Calculated properties

Y3MgSn2 (P-31m); r2SCAN; formation energy per atom: -0.56 eV per atom
Co6Ir (C2/m); r2SCAN; formation energy per atom: 0.01 eV per atom
BiSi2O4 (P-1); r2SCAN+rVV10; formation energy per atom: -2.57 eV per atom
V3(BO3)2 (Pnnm, No. 58); r2SCAN+U; formation energy per atom: -2.42 eV per atom
Ni(SCN)2 (C2/m, No. 12); r2SCAN+rVV10; formation energy per atom: 0.10 eV per atom [lab value: formation enthalpy 22.8 kcal/mol, or 0.141 eV/atom (298 K)]
Zn2W3O8 (R3m, No. 160), without spin polarization; r2SCAN; formation energy per atom: -1.87 eV per atom
Sr3RhO5 (Pmc21, No. 26); r2SCAN; formation energy per atom: -2.15 eV per atom
corundum-type Co2O3; r2SCAN+U; formation energy per atom: -1.18 eV per atom
Sn4Ge11O8 (P1, No. 1), without spin polarization; r2SCAN+rVV10; formation energy per atom: -0.78 eV per atom
Sr3C4Te (Immm, No. 71); r2SCAN; formation energy per atom: -0.57 eV per atom
Ba3Y2P4 (Pnnm, No. 58); r2SCAN; formation energy per atom: -1.40 eV per atom
BiGeSe4 (P21/c); r2SCAN+rVV10; formation energy per atom: -0.27 eV per atom
Zr6Ta2NbC2N7 (P63mc, No. 186); r2SCAN; formation energy per atom: -1.56 eV per atom
Ti2WO6 (P2/m, No. 10); r2SCAN+U; formation energy per atom: -2.84 eV per atom
RhNbO4 (P-421m, No. 113); HSEsol; formation energy per atom: -2.07 eV per atom
AlRhO3 (R-3, No. 148), without spin polarization; r2SCAN+U; formation energy per atom: -2.10 eV per atom
YCoAl4 (Cmcm, No. 63); r2SCAN; formation energy per atom: -0.49 eV per atom
ZrGaSi2 (Pmma, No. 51); r2SCAN; formation energy per atom: -0.43 eV per atom
Ti4Nb2N7 (P-4m2); r2SCAN; formation energy per atom: -1.63 eV per atom
1T-Sc2CCl2 (P-3m1); r2SCAN+rVV10; formation energy per atom: -1.87 eV per atom
Cu4VO4 (Immm, No. 71); r2SCAN+U; formation energy per atom: -1.15 eV per atom
Hf2Zn (I4/mmm, No. 139); r2SCAN; formation energy per atom: -0.20 eV per atom
Hf2VN4 (R3m); r2SCAN; formation energy per atom: -1.56 eV per atom
MnTe (P4/nmm); r2SCAN+rVV10; formation energy per atom: -0.57 eV per atom [lab value: MnTe (P63/mmc): formation enthalpy -111.3 kJ/mol, or -0.5768 eV/atom (powder, 298 K, calorimetry)]